Simulation summary

[r²SCAN] PbCu2FeSe4 (I-42m): average volume per atom = 23.9 Å³ per atom
[r²SCAN] Ca4ZnO5 (calcium zinc oxide) (C2/m): average volume per atom = 12.9 Å³ per atom
[r²SCAN] intermetallic Ca5Hg3 (I4/mcm): average volume per atom = 30.6 Å³ per atom [measured: volume 30.81 Å³/atom (diffraction)]
[r²SCAN] B2 ScAg (Pm-3m): average volume per atom = 19.9 Å³ per atom [measured: volume 19.86 Å³/atom (diffraction)]
[r2SCAN+rVV10] Ag1 Bi1 P2 S6 (P-1): average volume per atom = 21.9 Å³ per atom [measured: volume 21.67 Å³/atom (293 K, diffraction)]
[r2SCAN+rVV10] Er3GaS6 (erbium gallium sulfide) (Cmc2_1): average volume per atom = 21.9 Å³ per atom [measured: volume 21.75 Å³/atom (diffraction)]
[r²SCAN] MgCd2O3 (magnesium cadmium oxide) (Cmc2_1): average volume per atom = 14.6 Å³ per atom
[r2SCAN+rVV10] Sc3Ni4Si4 (scandium nickel silicide) (Immm): average volume per atom = 14.0 Å³ per atom
[r2SCAN+rVV10] BaAs (barium arsenide) (P-62m): average volume per atom = 35.8 Å³ per atom
[r²SCAN] Sm2Ti2O7 (samarium dititanate) (Fd-3m): average volume per atom = 12.2 Å³ per atom
[r2SCAN+rVV10] ZnC3O3N5H5 (Cc): average volume per atom = 9.4 Å³ per atom [measured: volume 9.62 Å³/atom (296 K, diffraction)]
[r²SCAN] Al1 N4 Na1 Si2 (I-4): average volume per atom = 10.3 Å³ per atom